Simulation summary

compound  symmetry  system  theory  result  experiment
TaNb3P4  Pmm2  -  MACE-MPA-0+D3(BJ) (machine-learned potential)  modulus of rigidity (Hill average) 128.7 GPa; Hill-averaged Young's modulus 332.1 GPa; VRH Poisson's ratio 0.290; vL (polycrystal) 7.355 km s⁻¹; transverse elastic wave velocity in the polycrystal 3.999 km s⁻¹; elastic Debye temperature θD 538.0 K  -
W3Re  P4/mmm  -  PET-OMat-S (machine-learned potential)  modulus of rigidity (Hill average) 136.7 GPa; Hill-averaged Young's modulus 356.4 GPa; elastic stiffness c11 489.1 GPa; elastic stiffness c12 195.1 GPa; elastic stiffness c13 222.0 GPa; elastic stiffness c33 465.2 GPa  -
NaPSeTe  R3m  -  PBEsol  modulus of rigidity (Hill average) 24.36 GPa; Hill-averaged Young's modulus 61.30 GPa; elastic stiffness c11 90.75 GPa; elastic stiffness c12 24.89 GPa; elastic stiffness c13 23.08 GPa  -
cubic SrSnO3  Pm-3m  at 12 GPa  SevenNet-l3i5 (machine-learned potential)  modulus of rigidity (Hill average) 106.7 GPa; Hill-averaged Young's modulus 271.4 GPa; elastic stiffness c11 381.2 GPa; elastic stiffness c12 106.3 GPa; elastic stiffness c44 90.05 GPa; VRH Poisson's ratio 0.271  -
B2 MgLu  Pm-3m  -  CHGNet 0.3.0 (machine-learned potential)  modulus of rigidity (Hill average) 8.23 GPa; Hill-averaged Young's modulus 23.50 GPa; elastic stiffness c11 55.63 GPa; elastic stiffness c12 54.12 GPa; elastic stiffness c44 23.91 GPa; VRH Poisson's ratio 0.428  -
InBNP  P3m1  -  MACE-MPA-0 (machine-learned potential)  modulus of rigidity (Hill average) 38.61 GPa; Hill-averaged Young's modulus 99.10 GPa; elastic stiffness c11 125.2 GPa; elastic stiffness c12 36.42 GPa; elastic stiffness c13 47.35 GPa; elastic stiffness c33 190.2 GPa  -
ordered AlP0.25As0.75  Pmm2  -  SevenNet-l3i5 (machine-learned potential)  modulus of rigidity (Hill average) 33.16 GPa; Hill-averaged Young's modulus 86.24 GPa; VRH Poisson's ratio 0.300; empirical Vickers hardness estimate 5.008 GPa; vL (polycrystal) 5.914 km s⁻¹; transverse elastic wave velocity in the polycrystal 3.159 km s⁻¹  -
wurtzite ZnTe  -  -  LDA  modulus of rigidity (Hill average) 25.86 GPa; Hill-averaged Young's modulus 67.08 GPa; elastic stiffness c11 92.14 GPa; elastic stiffness c12 40.80 GPa; elastic stiffness c13 30.04 GPa  ZnTe (F-43m): shear modulus 23.4 GPa, Young's modulus 61.1 GPa